DFT results

At the PW91 level, Ag₂S (Cmcm) ((001)-plane biaxial strain: -0.8%) (remark: doubtful: it relaxed to a cell whose proportions differ from the given one's by over 8%) shows an average volume per atom of 22 Å^3/atom. In the lab, unstrained Ag2S (P21/c) shows a volume of 18.90 Å³/atom (diffraction).
At the GGA-PBE level, SnSi₄C₂Ge₃ (Cm) (uniaxial [001] strain of +2%, laterally clamped) shows a calculated band gap E_g of 0.0 eV.
At the r²SCAN level, Ba2RuTaO6 (P4/mmm) shows a net magnetization of 0.1 μB/atom.
According to PET-OMAD-S (machine-learned potential), In2AsSb (P3m1) (at 3 GPa) (remark: without LO-TO splitting) has a maximum zone-center phonon frequency (no LO-TO splitting) of 215 cm⁻¹.
At the MACE-MPA-0 (machine-learned potential) level, NbTaLiAgO₆ (R3) (uniaxial [0001] strain of +2%) shows an average volume per atom of 12 Å^3/atom.
At the PBE+U level, a 2D form of CoCr₃S₄Br₄ (+1.2% uniaxial strain along the shortest lattice vector) shows a highest spin moment of any atom of 3.108 μB.
At the GGA-PBE level, VMoN2 (P-6m2) (+1% uniaxial strain along [11-20]) shows a lattice parameter c of 5.465 Å, a ρ of 7.646 g/cm^3, a mean nearest-neighbour distance of 2.111 Å, a min. N–1NN distance of 2.097 Å, a maximum first-shell N–neighbour separation r_max of 2.163 Å and a mean strain normal to the load axis of -0.193 %.
According to GGA-PBEsol, LiVO2 (P4/mmm) (remark: not the ground state) has an electronic DOS in a window of about ±0.2 eV centered on the Fermi energy of 0.580 states/eV per atom, a mean carrier speed at the Fermi energy of 3.590 10⁵ m/s, a spin polarization near E_F of 57.21 %, an isotropic shear modulus μ (Hill approximation) of 77.11 GPa, a Young's modulus (Voigt–Reuss–Hill average) of 204.7 GPa and a second-order elastic constant C11 of 228.5 GPa.
According to GLLB-SC, CdZnTe2 (P3m1) has an electron effective mass m* of 0.09 m_e.
At the SevenNet-l3i5 (machine-learned potential) level, Mo₃HfO₈ (Immm) shows a lowest ω_opt(Γ) (< 0 if imaginary) of -111.5 cm⁻¹.
According to GFN1-xTB (tight binding), HfSi₃C₄ (R3m) has an average volume per atom of 13 Å^3/atom.
According to PET-MAD-S 1.6 (machine-learned potential), ordered ZnS₀.₅Se₀.₅ (P3m1) has an average volume per atom of 21 Å^3/atom.
According to MACE-MPA-0 (machine-learned potential), TiZrPb₂O₆ (P4mm) has an energy per atom referenced to the Pmm2 structure of -6.41 meV per atom.
At the GGA-PBE level, GeTi3O8 (C2/m) shows a ρ of 4.552 g/cm^3, a mean nearest-neighbour distance of 1.936 Å, a lattice constant a of 9.208 Å, a b of 5.923 Å, a lattice parameter c of 4.605 Å and a cell angle beta (conventional cell) of 90.14 degrees.
According to GFN1-xTB (tight binding), α-Ga2O3 (R-3c) (+1.5% uniaxial strain along [1-100]) has an average volume per atom of 10 Å^3/atom. In experiments on unstrained Ga2O3 (C2/m), the volume is 10.44 Å³/atom (273 K, diffraction).
According to GGA-PBEsol, YGe (Cmcm) (lattice fixed to that of ScGe) has an electronic DOS in a window of about ±0.2 eV centered on the Fermi energy of 0.486 states/eV per atom.
According to B3LYP+D3(BJ), rock-salt LiCl ((110)-plane biaxial strain: +3%) has a calculated band gap E_g of 8.0 eV. Experiment gives unstrained LiCl (rock-salt, Fm-3m) a band gap of 9.5 eV (approximate).
At the LDA level, L21 MnNi₂Si shows a net magnetization of 0.9 μB/atom.
At the r²SCAN level, Zr₃N₂ (R3̄c) ((101̄0)-plane biaxial strain: -1%) shows an average volume per atom of 14 Å^3/atom.
According to BLYP, V₃HfO₈ (Pmmm) ((001)-plane biaxial strain: +4.5%) (remark: doubtful) has an electronic DOS in a window of about ±0.4 eV centered on the Fermi energy of 0.572 states/eV per atom and a spin polarization near E_F of 99.28 %.
According to GGA-PBE, ZnAl2O4 spinel (Fd-3m) (-3% biaxial strain in the (001) plane) (remark: without LO-TO splitting) has a maximum zone-center phonon frequency (no LO-TO splitting) of 764 cm⁻¹. In experiments on unstrained ZnAl2O4 (Fd-3m), the highest zone-centre phonon is 758 cm⁻¹ (single crystal, Raman).
According to r²SCAN, Rb2InFeO4 (P21/m) has a highest spin moment of any atom of 3.930 μB.
At the GGA-PBE level, Ag₂KPS₄ (I4̄2m) ((100)-plane biaxial strain: +3%) shows a calculated band gap E_g of 1.4 eV. Experiment gives unstrained Ag2KPS4 (I-42m) an optical gap of 2.92 eV (at an unstated temperature, from a Tauc plot).
At the PBE+rVV10L level, TiNbRu2 (P4/mmm) (remark: doubtful: it includes the strain energy of another functional's geometry) shows an E_form of -0.5 eV per atom.